cubic BaF2 (space group Fm-3m), biaxially strained by +0.8% in the (110) plane by GGA-PBEsol -> cell volume per atom 19.7 A^3/atom [experiment: unstrained BaF2 (Fm-3m): volume 19.86 Å³/atom (diffraction)]